First-principles data

Fe5Pt3 in I4/mmm | DFT (PBEsol) | net magnetization 1.8 μB per atom
MnW5 in Cmmm, antiferromagnetic order between adjacent (010) planes | DFT (PBEsol) | net magnetization 0.0 μB per atom
C8H28F10N4O2Ti2 in P2_1/c, at 2.5 GPa | MS0 (remark: not the ground state) | net magnetization 0.0 μB per atom
VSi2C3 in Cmc21 | HSE06 hybrid DFT | net magnetization 0.2 μB per atom
ZrNi2Cd3 in P6/mmm, in the ZrNi2Zn3 lattice | vdW-DF2 | net magnetization 0.0 μB per atom
Sc2MnCuAl4 in Amm2 | r2SCAN meta-GGA | net magnetization 0.3 μB per atom
V2MnRu3 in P4/mmm | DFT (PBEsol) (remark: not the ground state) | net magnetization 0.7 μB per atom
FeBr2 in C2/m, on the lattice of MnBr2 | HSE06 hybrid DFT | net magnetization 0.0 μB per atom [experiment: unstrained FeBr2 (P-3m1): saturation moment per atom 1.416 μB (in a saturating field, 4.2 K, magnetization above the metamagnetic transition at 3.15 T)]
Cr2O3 in Immm, 120° spin-spiral state | DFT (PBEsol) | net magnetization 0.0 μB per atom
Mn2Ni3 in R-3m, biaxially strained by -1.2% in the (10-10) plane | SOGGA11 (remark: doubtful: the run may have ended in a false, metastable or unconverged electronic or spin state) | net magnetization 0.0 μB per atom
Fe2Sn in P-3m1, antiferromagnetic order between adjacent (11-20) planes | DFT (PBEsol) | net magnetization 0.0 μB per atom
BaYMn4P4 in P4/mmm, at 4.5 GPa | DFT-LDA | net magnetization 0.1 μB per atom
Mo3InO9 in P6mm | vdW-DF-cx | net magnetization 0.0 μB per atom
In2MnZnF6 in Fm-3m, -3% uniaxial strain along [110], other dimensions held | r2SCAN meta-GGA | net magnetization 0.5 μB per atom
RuPd8 in I4/mmm | MS1 | net magnetization 0.6 μB per atom
CoCrSb in Pnma | r2SCAN meta-GGA | net magnetization 0.4 μB per atom
Sr2LaFe3O9 in P-3m1, biaxially strained by +0.5% in the (0001) plane | HSE06 hybrid DFT | net magnetization 0.9 μB per atom
Cs3RuO4 in I4/mmm | WC | net magnetization 0.1 μB per atom
MnGaAl3 in Imma, +1.5% (001) biaxial strain, out-of-plane dimension fixed | optPBE-vdW | net magnetization 0.1 μB per atom
Fe2B in I4/mcm, at 3 GPa | DFT (PBEsol) | net magnetization 1.1 μB per atom [experiment: Fe2B (CuAl2 type, I4/mcm) at ambient pressure: saturation moment per atom 1.27 μB]
BaMn2Ge2 in I4/mmm, spins ferromagnetic | PBEsol+SOC | net magnetization 0.8 μB per atom
FeGeO3 in Cmcm | vdW-DF-cx | net magnetization 0.8 μB per atom
V4ZrS10 in P-3m1, biaxially strained by -3% in the (0001) plane | TASK | net magnetization 0.3 μB per atom
Ir2CoPdSi2 in P3m1, -3% biaxial strain in the (0001) plane, other dimensions held | r2SCAN meta-GGA | net magnetization 0.2 μB per atom